{"compound": "tetragonal TaMoN (tantalum molybdenum nitride)", "space_group": "P4/nmm", "method": "PET-OMat-S (machine-learned potential)", "enthalpy of formation [eV atom⁻¹]": -0.78}
{"compound": "Gd4IrGa12", "space_group": "Im-3m", "method": "PBE+U", "lattice parameter a [angstrom]": 8.687}
{"compound": "BiMnO3", "space_group": "C2/m", "method": "r2SCAN+rVV10", "magnetization M [μB per atom]": 0.00, "expt.": "BiMnO3 (monoclinic distorted perovskite, C2/c): saturation moment per atom 0.784 μB (magnetization)"}
{"compound": "tetragonal LaNbC2 (lanthanum niobium carbide)", "space_group": "P4/mmm", "method": "LDA", "mean density of states in a window of roughly ±0.2 eV centred on EF [states/eV per atom]": 0.228, "mean carrier speed at the Fermi energy [10⁵ m/s]": 4.444}
{"compound": "monoclinic Bi2FeAlO6 (bismuth iron aluminum oxide)", "space_group": "C2/m", "method": "LDA", "remark": "doubtful", "magnetization M [μB per atom]": 0.24}
{"compound": "orthorhombic intermetallic W2RuFe3", "space_group": "Ama2", "system": "biaxially strained by +1% in the (010) plane", "method": "MACE-MPA-0 (machine-learned potential)", "energy difference ΔE with respect to the unstrained lattice [meV per atom]": 3.101, "mean in-plane stress σ∥ (positive = tensile) [GPa]": 3.763}
{"compound": "orthorhombic InAl5Sb6 (indium aluminum antimonide)", "space_group": "Pmm2", "method": "GGA-PBEsol", "density [g cm⁻³]": 4.522, "average distance from each atom to its closest neighbor [angstrom]": 2.675, "lattice parameter a [angstrom]": 4.398, "b [angstrom]": 13.20, "lattice parameter c [angstrom]": 6.200, "⟨dNN⟩ (Sb site, 4-fold coordination) [angstrom]": 2.692}
{"compound": "orthorhombic GaAl5As6 (gallium aluminum arsenide)", "space_group": "Pmm2", "system": "under uniaxial strain of +1% in the [010] direction", "method": "GGA-PBEsol", "cell volume per atom [Å³ per atom]": 23.0}
{"compound": "rhombohedral Ca6CoPdTi2O12", "space_group": "R32", "method": "SevenNet-l3i5 (machine-learned potential)", "remark": "without LO-TO splitting", "highest phonon wavenumber at q = 0 (without LO–TO splitting) [cm-1]": 652}
{"compound": "Ge11Sn", "space_group": "P3m1", "method": "MACE-MPA-0 (machine-learned potential)", "Hill-averaged shear modulus GH [GPa]": 36.50, "modulus of elasticity (Hill average) [GPa]": 93.15, "stiffness matrix element C11 [GPa]": 123.2, "stiffness matrix element C12 [GPa]": 44.68, "stiffness matrix element C13 [GPa]": 38.82, "stiffness matrix element C33 [GPa]": 133.0}
{"compound": "B2 MnPt", "space_group": "Pm-3m", "method": "WC", "remark": "not the ground state", "magnetization M [μB per atom]": 2.19}
{"compound": "trigonal ZnHg2STe2", "space_group": "P3m1", "method": "MACE-MPA-0 (machine-learned potential)", "remark": "without LO-TO splitting", "highest phonon wavenumber at q = 0 (without LO–TO splitting) [cm-1]": 246}